First-principles data

Within optB88-vdW, As<sub>2</sub>BeGe in R3m, No. 160 (remark: doubtful: it includes the strain energy of another functional's geometry) is found to have a formation energy of -0.2 eV/atom.
Within r2SCAN+rVV10, O<sub>12</sub>Se<sub>4</sub>SnTi in P-1, No. 2 (remark: doubtful: it includes the strain energy of another functional's geometry) is found to have a formation energy of -1.5 eV/atom.
Within PET-OMat-S (machine-learned potential), RbNa3 in Fm-3m is found to have a formation energy of 0.0 eV/atom.
Within GGA-PBEsol, Ba2ZrTiO6 in P4mm is found to have a formation energy of -3.3 eV/atom.
Within GGA-PBEsol, AsCu<sub>6</sub>SbSe<sub>8</sub> in Amm2, No. 38 is found to have a formation energy of -0.1 eV/atom.
Within PET-MAD-S 1.6 (machine-learned potential), Li2MgSnGe2 in R3m is found to have a formation energy of -0.3 eV/atom.
GeNi<sub>4</sub>Si<sub>3</sub> in R3, No. 146 was studied in DFT-LDA, where its formation energy equals -0.4 eV/atom.
Bi2Sb2STeSe4 in Cm was studied in PBE+D3(BJ), where its formation energy equals -0.3 eV/atom.
Ag<sub>3</sub>Li<sub>4</sub>NaS<sub>4</sub> in P-43m, No. 215 was studied in PBE+D3(BJ), where its formation energy equals -0.9 eV/atom.
B2 CoAl in Pm-3m was studied in PET-OMat-S (machine-learned potential), where its formation energy equals -0.6 eV/atom. In experiments on it, the formation enthalpy is -110 kJ/mol.
O<sub>5</sub>Pt<sub>3</sub>SZn in Pm, No. 6 was studied in GGA-PBE, where its formation energy equals -0.6 eV/atom.
Within DFT-LDA, AlN (remark: doubtful: it includes the strain energy of another functional's geometry) is found to have a formation energy of -1.8 eV/atom. Experimentally, it has a formation enthalpy of -318.6 kJ/mol (hexagonal).
Ca<sub>3</sub>MgTe<sub>8</sub> in R-3, No. 148 was studied in GGA-PBEsol, where its formation energy equals -0.9 eV/atom.
Hf<sub>2</sub>ReZn in Fm-3m, No. 225 was studied in PET-OMAD-S (machine-learned potential), where its formation energy equals -0.3 eV/atom.
Within r²SCAN, gudmundite (FeSSb) (remark: doubtful: it includes the strain energy of another functional's geometry) is found to have a formation energy of -0.3 eV/atom.
BeCd<sub>4</sub>Se<sub>2</sub>Te<sub>3</sub> in Cm, No. 8 was studied in rSCAN (remark: doubtful: it includes the strain energy of another functional's geometry), where its formation energy equals -0.6 eV/atom.
Ni<sub>2</sub>PtSi<sub>6</sub> in P-3m1, No. 164 was studied in SevenNet-l3i5 (machine-learned potential), where its formation energy equals -0.4 eV/atom.
Within r²SCAN, CGeSiSn in P3m1, No. 156 (remark: doubtful: it includes the strain energy of another functional's geometry) is found to have a formation energy of 0.4 eV/atom.
Hf<sub>3</sub>O<sub>8</sub>V in C2/m, No. 12 was studied in GGA-PBEsol (remark: doubtful), where its formation energy equals -3.2 eV/atom.
GeSb2SeTe3 in R3m was studied in r2SCAN+rVV10 (remark: doubtful: it includes the strain energy of another functional's geometry), where its formation energy equals -0.1 eV/atom.
Ga6AsP4N in P1 was studied in LAK (remark: doubtful: it includes the strain energy of another functional's geometry), where its formation energy equals -0.5 eV/atom.
Pd3Ni5 in Pm was studied in GGA-PBEsol, where its formation energy equals 0.1 eV/atom.
Within GGA-PBE, roquesite (CuInS<sub>2</sub>) is found to have a formation energy of -0.5 eV/atom. Measurements on CuInS2 (I-42d) find a formation enthalpy of -221.7 kJ/mol.
Within MACE-MPA-0 (machine-learned potential), CaN<sub>2</sub> in I4/mmm, No. 139 is found to have a formation energy of -0.6 eV/atom.